PET-OMAD-S (machine-learned potential) gives ReAlGe in P4/nmm (remark: without LO-TO splitting) a highest phonon wavenumber at q = 0 (without LO–TO splitting) of 403 cm-1.
DFT (PBEsol) gives Gd2Co2Si5Ge in Amm2 a theoretical density of 6.849 g/cc, a mean nearest-neighbour distance of 2.364 Å, a lattice parameter a of 5.735 Å, a b lattice parameter of 5.728 Å, a length of lattice vector c of 9.528 Å and a mean nearest-neighbour (NN) separation for silicon of 2.215 Å.
r2SCAN meta-GGA predicts that ordered Cs₀.₅Rb₀.₅MgAs in P4mm has a min. optical phonon freq. at Γ (imag. as negative) of 62.35 cm-1, an average κL at 300 K of 2.477 W/(m K), a lattice contribution to the thermal conductivity normal to the c axis at 300 K of 3.372 W/(m K), a c-axis lattice thermal conductivity at 300 K of 0.686 W/(m K) and an isotopically pure lattice thermal conductivity κ_pure at 300 K, averaged over x, y and z of 2.513 W/(m K).
r2SCAN+D3(BJ) predicts that ordered Mo₀.₅W₀.₅Se₁.₇₅S₀.₂₅ in Cm (-1.5% uniaxial strain along [001]) has a calculated minimum direct energy gap of 1.242 eV.
PBEsol on HSE06 bands+SOC predicts that half-Heusler LiPZn (at 6 GPa) has a 300 K electron mobility averaged over x, y and z of 331.9 cm²/Vs and a directionally averaged hole mobility at 300 K of 212.1 cm²/Vs. As measured, LiPZn (F-43m) has an electron mobility of 25 cm²/(V s) (1e+16 carriers per cm³, 295 K, Hall mobility, Hall effect). As measured, LiPZn (F-43m) at ambient pressure has a hole mobility of 25 cm²/(V s) (295 K, Hall mobility, van der Pauw Hall effect).
PET-OMat-S (machine-learned potential) gives Ca2PdInN in P4/mmm a C44 of 40.23 GPa, a Hill-averaged Poisson ratio of 0.284, a longitudinal wave velocity of the polycrystalline aggregate of 4.607 km/s, a shear sound speed (polycrystalline) of 2.532 km/s and a Debye temperature (elastic) of 308.2 K.
HSE06 hybrid DFT predicts that CdTi₂ in I4/mmm has a formation energy per atom of -0.09 eV atom⁻¹.
r2SCAN meta-GGA gives ordered Ge₀.₅Si₄.₅C in Pmm2 (+2.4% uniaxial strain along [100]) a distance from C to its farthest first-shell neighbor of 2.089 Å and a strain averaged over the two transverse directions of -0.552 %.
optB88-vdW gives CuGa₂PtSr in I-4m2 (remark: doubtful: it includes the strain energy of another functional's geometry) a formation energy per atom of -0.58 eV atom⁻¹.
r2SCAN meta-GGA predicts that F₆MoSr in I4/m (+2% uniaxial strain along [110], other dimensions held) has a mean nearest-neighbour distance of 2.014 Å, a minimum first-shell distance around Sr of 2.397 Å and a distance from Sr to its farthest first-shell neighbor of 2.509 Å.
rSCAN gives BaPdH2 in R-3m a mh* (harmonic average over directions) of 0.454 m_0.
DFT (PBEsol) predicts that CSi₅ in P3m1 (+1.6% biaxial strain in the (0001) plane, other dimensions held) has a calculated energy band gap of 0.00 eV.
WC gives Al₃As₂Sb in P3m1 (remark: doubtful) a conduction-band effective mass of 0.10 m_0.
rev-vdW-DF2 predicts that HSb in Ama2 has a volume of 20.8 Å³/atom.
r2SCAN meta-GGA gives scheelite LaNbO₄ a min. optical phonon freq. at Γ (imag. as negative) of 88.15 cm-1.
PBEsol0+SOC predicts that ordered GaP₀.₄As₀.₄Sb₀.₂ in R3m (-0.5% biaxial strain in the (10-10) plane) has a volume of 22.2 Å³/atom.